First-principles data

Within LDA, zinc-blende SiGe (space group F-43m) is found to have a shear modulus (VRH average) of 62.53 GPa, an E_Hill of 151.0 GPa, an energy difference ΔE with respect to the Imm2 phase of 9.47 meV/atom, a Poisson's ratio (Hill) of 0.207 and an empirically predicted hardness HV of 9.442 GPa.

Within vdW-DF-cx, Au3RbSe2 (space group P-3m1) (remark: doubtful: it relaxed to a cell whose proportions differ from the given one's by over 8%) is found to have a shear modulus (VRH average) of 12.96 GPa, an E_Hill of 33.34 GPa, a C11 of 45.14 GPa, a C12 of 21.38 GPa and a C13 of 19.11 GPa.

InGaN2 (space group R-3m) was studied in PET-OMat-S (machine-learned potential), where its shear modulus (VRH average) equals 65.80 GPa, its E_Hill equals 175.2 GPa, its C11 equals 275.3 GPa, its C12 equals 165.6 GPa, its C13 equals 82.67 GPa and its C33 equals 345.5 GPa.

wurtzite indium(III) nitride was studied in LDA (remark: doubtful), where its shear modulus (VRH average) equals 55.48 GPa, its E_Hill equals 147.5 GPa, its C11 equals 225.2 GPa, its C12 equals 115.6 GPa, its C13 equals 94.69 GPa and its C33 equals 239.5 GPa. Experiment gives it a C12 of 104 GPa (298 K). Experiment gives InN (P63mc) a C11 of 225 GPa (film, grazing-incidence inelastic x-ray scattering), a C13 of 108 GPa (film, grazing-incidence inelastic x-ray scattering) and a C33 of 265 GPa (film, grazing-incidence inelastic x-ray scattering).

Cu3Pd3CoMn (space group P-4m2) was studied in SevenNet-l3i5 (machine-learned potential), where its shear modulus (VRH average) equals 44.78 GPa, its E_Hill equals 121.8 GPa, its C11 equals 180.0 GPa, its C12 equals 127.1 GPa, its C13 equals 127.2 GPa and its C33 equals 186.4 GPa.

Within PBEsol, 2H-zinc sulphide is found to have a shear modulus (VRH average) of 33.69 GPa, an E_Hill of 88.37 GPa, a C11 of 125.4 GPa, a C12 of 59.40 GPa and a C13 of 46.28 GPa. Experimentally, it has a shear modulus of 33.3 GPa (single crystal), a Young's modulus of 87.3 GPa (single crystal), a C11 of 122 GPa (single crystal, ultrasonic), a C12 of 66.3 GPa and a C13 of 45 GPa (wurtzite (2H), single crystal, 298 K).

Within GFN1-xTB (tight binding), Pb8SeTe7 (space group C2/m) is found to have a shear modulus (VRH average) of 47.94 GPa, an E_Hill of 122.9 GPa, a Poisson's ratio (Hill) of 0.282, a longitudinal acoustic velocity (polycrystalline average) of 4.134 km/s, an aggregate shear-wave velocity VS of 2.277 km/s and a Debye temperature derived from elastic moduli of 244.5 K.

MoAg (space group Cmmm) was studied in MACE-MPA-0 (machine-learned potential), where its shear modulus (VRH average) equals 45.66 GPa and its E_Hill equals 126.4 GPa.

Within PET-OMAD-S (machine-learned potential), AlGa2BN4 (space group Cm) is found to have a shear modulus (VRH average) of 66.19 GPa, an E_Hill of 179.8 GPa, a Poisson's ratio (Hill) of 0.358, an empirically predicted hardness HV of 9.995 GPa, a longitudinal acoustic velocity (polycrystalline average) of 7.735 km/s and an aggregate shear-wave velocity VS of 3.640 km/s.

Al3Sb2P (space group I-4m2) was studied in PBE, where its shear modulus (VRH average) equals 33.02 GPa, its E_Hill equals 83.24 GPa, its C11 equals 109.3 GPa, its C12 equals 23.53 GPa and its C13 equals 42.31 GPa.

akimotoite (MgSiO3) (space group R-3) was studied in PBEsol, where its shear modulus (VRH average) equals 124.1 GPa, its E_Hill equals 308.3 GPa, its C11 equals 434.3 GPa, its C12 equals 145.9 GPa and its C13 equals 77.58 GPa. Measurements on MgSiO3 (R-3) find a shear modulus of 132 GPa (ilmenite structure, 298 K, isotropic average), a C11 of 472 GPa (ilmenite structure, 298 K), a C12 of 168 GPa (ilmenite structure, 298 K) and a C13 of 70 GPa (ilmenite structure, 298 K). Measurements on MgSiO3 (phase not stated) find a Young's modulus of 90 GPa (ceramic).

Within PET-OMat-S (machine-learned potential), rock-salt zinc telluride is found to have a shear modulus (VRH average) of 27.14 GPa, an E_Hill of 70.15 GPa, an energy relative to wurtzite of 296.6 meV/atom, a Poisson's ratio (Hill) of 0.292, a longitudinal acoustic velocity (polycrystalline average) of 3.737 km/s and an aggregate shear-wave velocity VS of 2.024 km/s. As measured, ZnTe (F-43m) has a shear modulus of 23.5 GPa, a Young's modulus of 61.1 GPa, a Poisson's ratio of 0.3 (isotropic average of measured elastic constants) and a longitudinal speed of sound of 3.8 km/s (298 K).

Within MACE-MPA-0 (machine-learned potential), PdNi5 (space group P-3m1) is found to have a shear modulus (VRH average) of 72.84 GPa, an E_Hill of 194.0 GPa, a C11 of 312.7 GPa, a C12 of 164.4 GPa, a C13 of 114.6 GPa and a C33 of 317.6 GPa.

Within MACE-MPA-0 (machine-learned potential), CoPtFeMn (space group P4mm) is found to have a shear modulus (VRH average) of 63.90 GPa, an E_Hill of 171.7 GPa, a C11 of 265.7 GPa, a C12 of 94.84 GPa, a C13 of 182.3 GPa and a C33 of 224.3 GPa.

Within MACE-MPA-0 (machine-learned potential), ScAuCa2O4 (space group P4/mmm) is found to have a shear modulus (VRH average) of 32.55 GPa, an E_Hill of 88.38 GPa, a C11 of 233.9 GPa, a C12 of 167.4 GPa, a C13 of 16.41 GPa and a C33 of 149.6 GPa.

TaWCSi (space group R3m) was studied in MACE-MPA-0 (machine-learned potential), where its shear modulus (VRH average) equals 55.72 GPa, its E_Hill equals 150.4 GPa, its C11 equals 264.2 GPa, its C12 equals 107.8 GPa, its C13 equals 129.5 GPa and its C33 equals 239.9 GPa.

Within MACE-MPA-0 (machine-learned potential), Bi4Y2Mg3 (space group P-43m) is found to have a shear modulus (VRH average) of 4.44 GPa, an E_Hill of 12.86 GPa, a C11 of 59.57 GPa, a C12 of 31.98 GPa, a C44 of 1.57 GPa and a Poisson's ratio (Hill) of 0.448.

MnFe6Pt (space group P4/mmm) was studied in MACE-MPA-0 (machine-learned potential), where its shear modulus (VRH average) equals 51.73 GPa, its E_Hill equals 137.1 GPa, its C11 equals 160.9 GPa, its C12 equals 95.22 GPa, its C13 equals 131.5 GPa and its C33 equals 168.9 GPa.

CoIrCuTa (space group Pmmm) was studied in PET-OMat-S (machine-learned potential), where its shear modulus (VRH average) equals 108.4 GPa, its E_Hill equals 282.1 GPa, its Poisson's ratio (Hill) equals 0.301, its longitudinal acoustic velocity (polycrystalline average) equals 5.020 km/s, its aggregate shear-wave velocity VS equals 2.677 km/s and its Debye temperature derived from elastic moduli equals 373.0 K.

Within PET-MAD-S 1.6 (machine-learned potential), ZrSiC2 (space group P3m1) is found to have a shear modulus (VRH average) of 72.20 GPa, an E_Hill of 188.7 GPa, a C11 of 288.6 GPa, a C12 of 87.33 GPa, a C13 of 92.52 GPa and a C33 of 347.6 GPa.

Within PET-OMAD-S (machine-learned potential), K2P4S7 (space group C2/c) is found to have a shear modulus (VRH average) of 7.77 GPa, an E_Hill of 19.43 GPa, a Poisson's ratio (Hill) of 0.250, a longitudinal acoustic velocity (polycrystalline average) of 3.204 km/s, an aggregate shear-wave velocity VS of 1.851 km/s and a Debye temperature derived from elastic moduli of 212.0 K.

SnGeSi2O8 (space group C2) was studied in rigid-ion Morse (force field), where its shear modulus (VRH average) equals 22.31 GPa and its E_Hill equals 27.12 GPa.

Within SevenNet-l3i5+D3(BJ) (machine-learned potential), bismuth(III) oxide (Bi2O3) (space group Fd-3m) is found to have a shear modulus (VRH average) of 20.09 GPa, an E_Hill of 52.07 GPa, a C11 of 63.07 GPa, a C12 of 32.16 GPa, a C44 of 23.95 GPa and a Poisson's ratio (Hill) of 0.296. In the lab, Bi2O3 (β (tetragonal)) shows a Young's modulus of 90 GPa (490 nm film on fused quartz, (021) oriented, nanoindentation).

AgInO (space group P4/mmm) was studied in MACE-MPA-0 (machine-learned potential), where its shear modulus (VRH average) equals 6.69 GPa, its E_Hill equals 19.53 GPa, its C11 equals 94.59 GPa, its C12 equals 75.34 GPa, its C13 equals 67.61 GPa and its C33 equals 143.6 GPa.